Computed values

Within HSE06, Hf1 O12 V4 (space group R3c) is found to have a volume per atom of 16.5 Å^3/atom.

Mg24 Pt16 Zn9 (space group R3m) was studied in r²SCAN, where its volume per atom equals 17.1 Å^3/atom.

C16 Cr1 F48 S7 (space group P1) was studied in r2SCAN+rVV10, where its volume per atom equals 13.0 Å^3/atom.

Within r²SCAN, Sb2O3 (space group Pccn) is found to have a volume per atom of 17.1 Å^3/atom. As measured, it has a volume of 16.56 Å³/atom (diffraction).

Within r2SCAN+rVV10, B2 Ir2 K1 (space group I4/mmm) is found to have a volume per atom of 17.9 Å^3/atom.

Al2 Se5 Zn2 (space group P21) was studied in r²SCAN, where its volume per atom equals 24.0 Å^3/atom.

O32 Sb11 Ta4 Tl1 (space group P1) was studied in r²SCAN, where its volume per atom equals 13.4 Å^3/atom.

Within HSE06, Ge1 In3 Ir5 Pt1 S4 (space group P2) is found to have a volume per atom of 17.8 Å^3/atom.

Within r²SCAN, MgSO4 (anhydrous magnesium sulfate) (space group I-4) is found to have a volume per atom of 17.1 Å^3/atom. Experimentally, MgSO4 (Pnma) has a volume of 11.30 Å³/atom (4 K, diffraction).

Within r²SCAN, KHf20Ta6C24Se4 (space group P2/m) is found to have a volume per atom of 13.7 Å^3/atom.

Within r2SCAN+rVV10, Ba21 P4 S14 (space group C2/m) (no spin) is found to have a volume per atom of 36.9 Å^3/atom.

Bi4 Ca4 Nb1 S8 Y7 (space group P3m1) was studied in r²SCAN, where its volume per atom equals 24.6 Å^3/atom.

Li17MnTiTa17O36 (space group Cm) was studied in r²SCAN, where its volume per atom equals 9.5 Å^3/atom.

Cs1 Cu1 Hf1 Se3 (space group P21/m) was studied in r2SCAN+rVV10, where its volume per atom equals 27.0 Å^3/atom.

As3 In4 Te1 (space group I-42m) was studied in r2SCAN+rVV10, where its volume per atom equals 31.1 Å^3/atom.

Within r2SCAN+rVV10, Al1 Ba3 F1 H1 N1 O3 (space group P212121) is found to have a volume per atom of 15.8 Å^3/atom.